Computed values

Calculations on SnBeAg₂Se₄ in I4̄ with HSE06 yield a calculated least direct gap of 1.41 eV and a calculated band gap with spin-orbit coupling of 1.35 eV.
Calculations on Be₂CdSe₃ in Fdd2 with HSE06 yield a calculated least direct gap of 3.38 eV.
With PBEsol, we obtain for orthorhombic MgSiN₂ in Pna2₁ a calculated least direct gap of 4.47 eV. In the lab, MgSiN2 (Pna21) shows a smallest direct gap of 6.35 eV (film, optical transmittance).
With r2SCAN, we obtain for anti-PbCl2-type Rb₂S a calculated least direct gap of 2.58 eV.
Calculations on TiBi₂O₅ in Cmc2₁ with HSE06 yield a calculated least direct gap of 3.90 eV, a calculated band gap with spin-orbit coupling of 3.60 eV, a density of 7.07 g/cm³ and an energy above competing phases of -8 meV/atom.
With HSE06, we obtain for ZnMgSi₂P₄ in I4̄ a calculated least direct gap of 2.02 eV.
With HSE06, we obtain for TmCuMo2O8 in I-4 (remark: 4f levels left out) a calculated least direct gap of 2.08 eV.
With HSE06, we obtain for InZnAsSe in Pmn2₁ a calculated least direct gap of 1.00 eV, a calculated band gap with spin-orbit coupling of 0.95 eV, a density of 5.36 g/cm³ and an energy above competing phases of 33 meV/atom.
Calculations on orthorhombic SnCdO₃ with HSE06 yield a calculated least direct gap of 2.64 eV. In experiments on it, the optical gap is 3.0 eV (at an unstated temperature).
With HSE06, we obtain for cubic perovskite PaRbO₃ a calculated least direct gap of 5.23 eV.
With HSE06, we obtain for ZrCa₂F₈ in I4̄2m a calculated least direct gap of 8.90 eV and a calculated band gap with spin-orbit coupling of 8.89 eV.
With HSE06, we obtain for Nb₂CaO₄ in Pbcm a calculated least direct gap of 2.40 eV, a calculated band gap with spin-orbit coupling of 2.14 eV, a density of 5.52 g/cm³ and an energy above competing phases of 18 meV/atom.
Calculations on Bi₂Se₂S in R3̄m with HSE06 yield a calculated least direct gap of 0.87 eV.
With HSE06+D3, we obtain for In₃BiS₄ in Cc a calculated least direct gap of 1.29 eV, a density of 5.83 g/cm³ and an energy above competing phases of 118 meV/atom.
With HSE06, we obtain for SrGeTeO₆ in P312 a calculated least direct gap of 5.32 eV and a calculated band gap with spin-orbit coupling of 5.13 eV.
With HSE06+D3, we obtain for Bi₂Te₂Se in R3̄m a calculated least direct gap of 0.39 eV, a calculated band gap with spin-orbit coupling of 0.35 eV, a density of 8.18 g/cm³ and an energy above competing phases of -12 meV/atom. Measurements on it find a band gap of 0.3 eV (n-type), a band gap of 0.28 eV (kawazulite, rhombohedral tetradymite-type, 295 K, infrared transmission) and a density of 7.5 g/cm³ (kawazulite).